DFT results

When monoclinic AlGa₃N₄ [#6] is calculated with r²SCAN, at 300 K with vibrations, the volume at 300 K with vibrations by r2SCAN is 11.22 Å³ per atom.

When rhombohedral Ga₂S₃ [#167] is calculated with r²SCAN, at 300 K with vibrations, the volume at 300 K with vibrations by r2SCAN is 18.42 Å³ per atom. As measured, Ga2S3 (Cc) has a volume of 21.34 Å³/atom (294 K, diffraction).

When LaPdP [P63/mmc] is calculated with r²SCAN, at 300 K with vibrations, the volume at 300 K with vibrations by r2SCAN is 21.36 Å³ per atom.

When trigonal Sb₃Te₂ [#164] is calculated with r²SCAN+rVV10, at 300 K with vibrations, the volume at 300 K with vibrations by r2SCAN is 32.48 Å³ per atom.

When rhombohedral BaGe₇P₁₂ [#148] is calculated with r²SCAN+rVV10, at 300 K with vibrations, the volume at 300 K with vibrations by r2SCAN is 21.68 Å³ per atom.

When tetragonal Fe₈CoZn₃O₁₆ [#115] is calculated with r²SCAN, at 300 K with vibrations, the volume at 300 K with vibrations by r2SCAN is 10.76 Å³ per atom.

We ran r²SCAN, at 300 K with vibrations on rhombohedral Ni₉Mg₂La [#166] and found that its volume at 300 K with vibrations by r2SCAN is 13.57 Å³ per atom.

When AuBe5-type Ni₅Hf is calculated with r²SCAN, at 300 K with vibrations, the volume at 300 K with vibrations by r2SCAN is 12.21 Å³ per atom.